First-principles data

Crystal; Space group; Case; Method; Ionization potential [eV]; measured
(0001) Mn2FeRuO6 surface; R-3, rhombohedral; -; r2SCAN+U; 4.46; -
(100) SrAg2S2 surface; I41/amd, tetragonal; -; r2SCAN; 5.05; -
VBO4; I-4; (100) surface; r2SCAN; 8.91; -
(001) Fr2Te surface; Pnma, orthorhombic; -; r2SCAN+rVV10; 3.03; -
(0001) HgReCl6 surface; P3112, trigonal; -; r2SCAN+rVV10; 6.94; -
CsAgI2; C2/c; (010) surface; r2SCAN; 5.54; -
(10-1) MnFeF5 surface; C2/c, monoclinic; -; r2SCAN+U; 6.84; -
(111) pyrite-type germanium oxide surface; -; -; r2SCAN; 7.65; -
(001) scheelite zirconium germanate surface; -; -; r2SCAN; 7.82; -
Cu3Pt2AlIr6S16; I-42m; (100) surface; r2SCAN; 5.05; -
(100) BNO4 surface; P21/c, monoclinic; -; r2SCAN+rVV10; 8.07; -
LiGaSe2 (lithium selenogallate); Pna21, orthorhombic; (010) facet; r2SCAN; 6.31; -
Ag2S (silver(I) sulfide); Cmcm, orthorhombic; (010) facet; r2SCAN; 6.16; -
(001) Sr2ScO3Cl surface; P4/nmm, tetragonal; -; r2SCAN+rVV10; 6.18; -
AlPO4 (aluminum orthophosphate); P21, monoclinic; (10-1) facet; r2SCAN; 8.23; -
(010) Ca2RhO5 surface; Pna21, orthorhombic; -; r2SCAN; 4.85; -
MgAl2(CN2)4; R-3m; (11-20) surface; r2SCAN+rVV10; 6.04; -
(010) LuCuO3 surface; Pna21, orthorhombic; -; r2SCAN+U; 5.85; -
(0001) LiBe4P3 surface; R-3m, rhombohedral; -; r2SCAN; 3.01; -
(01-18) SrMgZr2N4 surface; R-3m, rhombohedral; -; r2SCAN; 3.51; -
(10-11) Ba3Sb2O8 surface; R-3m, rhombohedral; -; r2SCAN; 4.83; -
GaSe (gallium(II) selenide); C2/m, monoclinic; (001) facet; r2SCAN+rVV10; 5.27; GaSe (P-6m2): ionisation energy 5.4 eV (ultraviolet photoemission in ultrahigh vacuum)
(010) La2MgGeO6 surface; Cc, monoclinic; -; r2SCAN; 6.17; -
(111) Cs6CaSn8 surface; Pa-3, cubic; -; r2SCAN; 2.81; -